{"compound": "monoclinic zirconium oxide", "system": "+1.5% biaxial strain in the (001) plane", "method": "HSE06@PBE", "theoretical energy band gap [eV]": 5.53, "lab value": "unstrained ZrO2 (P21/c): band gap 5.5 eV"}
{"compound": "NbWS₄", "space_group": "P6̄m2", "method": "vdW-DF2", "theoretical energy band gap [eV]": 0.00}
{"compound": "Cd₄HgSe₅", "space_group": "I4̄m2", "method": "WC", "remark": "doubtful: the gap is so narrow that the bands may be crossed or inverted", "theoretical energy band gap [eV]": 0.09}
{"compound": "niobium disilicide", "space_group": "I4/mmm", "system": "on the lattice of WSi2", "method": "r2SCAN meta-GGA", "theoretical energy band gap [eV]": 0.00, "lab value": "unstrained NbSi2 (P6222): band gap 0 eV (a metal, no gap)"}
{"compound": "Al4Sb3As", "space_group": "P-43m", "method": "B3PW91", "theoretical energy band gap [eV]": 1.87}
{"compound": "CsNaCl₂", "space_group": "Cmcm", "method": "HSE06@PBE", "theoretical energy band gap [eV]": 5.94}
{"compound": "CsCl-type AgLi", "space_group": "Pm-3m", "method": "r2SCAN meta-GGA", "theoretical energy band gap [eV]": 0.00}
{"compound": "Ti3IrSi4", "space_group": "Pm", "system": "+1.6% biaxial strain in the (001) plane", "method": "r2SCAN meta-GGA", "theoretical energy band gap [eV]": 0.00}